Calculated properties

NaIO₃ in R3m
functional: vdW-DF3-opt2
calculated direct band gap: 1.858 eV

In4GaPAs4 in R3m, +1.5% biaxial strain in the (0001) plane
functional: DFT (PBEsol)
remark: doubtful: the gap is so narrow that the bands may be crossed or inverted
calculated direct band gap: 0.019 eV

Bi3SbO2Se4 in Cm
functional: hybrid DFT (HSE06)
calculated direct band gap: 1.771 eV

Ag₂CuAsO₄ in P1
functional: hybrid DFT (HSE06)
calculated direct band gap: 1.562 eV
reciprocal of the direction-averaged inverse hole effective mass: 2.672 m_e

Al₅P₃BiSb in R3m
functional: HISS
calculated direct band gap: 0.896 eV

BeCd₂Te₃ in P3m1
functional: GW (G0W0 from HSE06)
calculated direct band gap: 2.308 eV

InGaSe₃ in P2₁/m
functional: HISS
calculated direct band gap: 1.706 eV

Ca2CdO3 in P-3m1, on the lattice of Sr2CdO3
functional: rSCAN
calculated direct band gap: 2.267 eV

KH₂N in P2₁/m
functional: MVS
calculated direct band gap: 3.087 eV

GeSiO4 in Cmmm, -2% biaxial strain in the (001) plane
functional: hybrid DFT (HSE06)
calculated direct band gap: 5.593 eV

FrK₃Cl₄ in Cmmm
functional: DFT (r2SCAN)
calculated direct band gap: 5.282 eV

Ga3P2Sb in I-4m2, at 6 GPa
functional: DFT (r2SCAN)
calculated direct band gap: 0.845 eV
experiment: Ga3P2Sb (alloy, F-43m): band gap 1.7 eV (film, spectroscopic ellipsometry)

PbB₂SnO₆ in R-3
functional: LAK
calculated direct band gap: 4.804 eV

Ge4S2SeTe in Cm
functional: hybrid DFT (HSE06)
calculated direct band gap: 0.549 eV

CuBiO₄ in I-4
functional: WC
remark: doubtful: the gap is so narrow that the bands may be crossed or inverted
calculated direct band gap: 0.517 eV

KHg₂InSe₄ in I222, sheared by +1.5% between the [100] and [010] axes
functional: DFT (LDA)
calculated direct band gap: 1.408 eV